DFT results

When D024 TiPd3 is calculated with MS2, the length of lattice vector a is 5.483 Å and the lattice parameter c is 8.952 Å. When it is measured, a = 5.49 Å (hP16).
We ran r2SCAN+U+rVV10 with independent particles and r2SCAN+U+rVV10's gap on CoBr2 (P-3m1) (using the Hubbard-U-corrected r2SCAN-rVV10 structure) and found that its ε∞ is 4.50.
We ran revPBE on EuCd2P2 (P-3m1) and found that its magnetic moment per atom is 1.40 Bohr magnetons per atom. Experiment gives EuCd2P2 (P-3m1) a saturation moment per atom of 1.38 μB (trigonal CaAl2Si2-type, 1.8 K, magnetometry).
We ran r2SCAN+D4 on YCd4O(BO3)3 (Cm) and found that its atomic volume is 11.8 Å^3/atom. In the lab, it shows a volume of 11.94 Å³/atom (293 K, diffraction).
We ran DFT (PBEsol) on NaCl-type NaI and found that its formation energy from the elements is -1.26 eV per atom. Experimentally, NaI (Fm-3m) has a formation enthalpy of -287.7 kJ/mol (compiled standard enthalpy).
We ran BLYP on rutile ZnF2 (P42/mnm) (remark: without LO-TO splitting) and found that its highest-frequency Γ mode without LO–TO splitting is 471 1/cm. As measured, it has a highest zone-centre phonon of 522 cm⁻¹ (polarized Raman scattering at room temperature).
We ran BLYP on BaV6O11 (P6_3/mmc) and found that its length of lattice vector a is 5.892 Å and its lattice parameter c is 13.490 Å.
We ran PBE0 on pyrite-type RuS2 (geometry optimized with r2SCAN) and found that its calculated smallest direct gap is 2.81 eV. Experimentally, it has a smallest direct gap of 1.85 eV.
When tetragonal BaTiO3 (P4mm) is calculated with DFT (PBE), the atomic volume is 13.3 Å^3/atom. Experiment gives BaTiO3 (P4mm) a volume of 12.86 Å³/atom (diffraction).
When Pb7Bi4Se13 (C2/m) is calculated with rVV10, the length of lattice vector a is 14.355 Å, the unit cell dimension b is 4.309 Å, the lattice parameter c is 23.972 Å and the unit cell parameter beta is 96.84 degrees. As measured, it has a = 13.991, b = 4.262, c = 23.432 Å (300 K, on the paper's own axes).
When zinc-blende HgSe (F-43m) is calculated with HSE06, corrected for spin-orbit coupling, the formation energy from the elements is -0.34 eV per atom. In experiments on it, the formation enthalpy is -59 kJ/mol (cubic).
We ran HSE06 hybrid DFT on rock-salt ScN (Fm-3m) and found that its length of lattice vector a is 4.489 Å. When ScN (Fm-3m) is measured, a = 4.505 Å (NaCl type).
We ran MS2 on β-LiAl and found that its length of lattice vector a is 6.314 Å. In the lab, it shows a = 6.36 Å (B32 (NaTl type)).
When cubic AlAs is calculated with revTPSS, the polycrystalline shear modulus G is 41.3 GPa, the aggregate Young's modulus is 104 GPa, the Poisson's ratio (polycrystalline average) is 0.257, the single-crystal elastic constant C11 is 108 GPa, the single-crystal elastic constant C12 is 52.6 GPa and the single-crystal elastic constant C13 is 52.6 GPa. As measured, it has a shear modulus of 42.4 GPa, a Young's modulus of 116 GPa, a Poisson's ratio of 0.26 (zincblende), a C11 of 119.9 GPa (zincblende) and a C12 of 57 GPa (zincblende, 298 K).
We ran optB86b-vdW on B3 AlSb and found that its calculated smallest direct gap is 1.41 eV. When it is measured, the smallest direct gap is 2.22 eV (single crystal, 300 K, p-type, electroreflectance).
When inverse spinel NiFe2O4 (Imma) is calculated with LAK, the spin moment per Ni atom is 1.62 Bohr magnetons and the spin moment per Fe atom is 3.91 Bohr magnetons. Experimentally, NiFe2O4 (inverse spinel, Fd-3m) has an ordered moment of 2.22 μB (for Ni, neutron diffraction) and an ordered moment of 4.73 μB (for Fe, octahedral B site, neutron diffraction).